Simulation summary

- Mo$_{2}$Ta [Fmmm, No. 69]: GGA-PBE volume 16.5 Å3/atom
- rutile (TiO$_{2}$): LDA volume 10.1 Å3/atom; vs observed: volume = 10.41 Å³/atom (diffraction)